crystal  space group  functional  V/N [Å³ per atom]  lab value
tetragonal Ag2 Au1 Se4 Ti1 Tl1  P-42m  hybrid DFT (HSE06)  29  -
rhombohedral magnesium monosulfide  R3m  DFT-PBEsol  23  MgS (Fm-3m): volume 17.61 Å³/atom (diffraction)
rhombohedral Se8 Sn3 Zn5  R-3m  DFT (r2SCAN)  22  -
monoclinic Al3 In1 Sb4  Cm  DFT (LDA)  30  -